MS-B86bl gives a neutral tellurium-on-chromium antisite defect (Te_Cr) in CrCsTe2 (R3m, no. 160) (28-atom host supercell) a calculated widest gap near the Fermi level of 0.713 eV and a calculated gap between filled and empty levels of 0.000 eV. N12-SX gives CsI6In2La (R3, no. 146) a calculated widest gap near the Fermi level of 3.095 eV and a calculated gap between filled and empty levels of 3.095 eV. DD-r2SCANH predicts that Ca5Se6Sr (C2/m, no. 12) has a calculated widest gap near the Fermi level of 3.685 eV and a calculated gap between filled and empty levels of 3.685 eV. HSE06 gives substitutional magnesium on the manganese site (Mg_Mn) in CaF5Mn (C2/c, no. 15) (substitution level 1/4) (remark: not the ground state; doubtful) a calculated widest gap near the Fermi level of 1.536 eV. Experimentally, MoS2Se2W (alloy, P63/mmc) has an optical gap of 1.74 eV (nanostructure, UV-Vis absorbance). RS-DDH predicts that a neutral vacant sulfur site (Va_S) (next to 1 Mo and 2 W) in MoS2Se2W (Pmm2, no. 25) (24-atom host supercell) has a calculated widest gap near the Fermi level of 0.557 eV and a calculated gap between filled and empty levels of 0.557 eV. DD-RSH-CAM predicts that Ca2LaNbO6 (Pc) has a calculated widest gap near the Fermi level of 6.581 eV and a calculated gap between filled and empty levels of 6.581 eV. As measured, AlCl4Cu (P-42c) has an optical gap of 4.3 eV (powder, diffuse reflectance edge). TM predicts that beta-AlCl4Cu has a calculated widest gap near the Fermi level of 2.748 eV and a calculated gap between filled and empty levels of 2.748 eV. In experiments on Cu2ZnSiTe4 (I-42m), the band gap is 1.47 eV (tetragonal). r2SCAN0 gives stannite Cu2ZnSiTe4 (I-42m) a calculated widest gap near the Fermi level of 1.852 eV and a calculated gap between filled and empty levels of 1.852 eV. PBEsol predicts that substitutional silicon on the germanium site (Si_Ge) (site 3 of 3) in Ca5Ge3O11 (P-1, no. 2) (substitution level 1/6) has a calculated widest gap near the Fermi level of 3.546 eV and a calculated gap between filled and empty levels of 3.546 eV. HSE06 predicts that substitutional zirconium on the mercury site (Zr_Hg) in Cu2HgS4Si (Pmn21, no. 31) (substitution level 1/4) has a calculated widest gap near the Fermi level of 1.014 eV and a calculated gap between filled and empty levels of 1.014 eV. In the lab, P2Zn3 (P42/nmc) shows a band gap of 1.5 eV. r2SCANh predicts that α-P2Zn3 (P42/nmc, no. 137) has a calculated widest gap near the Fermi level of 1.199 eV and a calculated gap between filled and empty levels of 1.199 eV. r2SCAN0 gives a neutral P-on-Ga antisite (site 3 of 4) in Ga4Al4N7P (Cm) (32-atom cell) a calculated widest gap near the Fermi level of 1.608 eV and a calculated gap between filled and empty levels of 1.608 eV.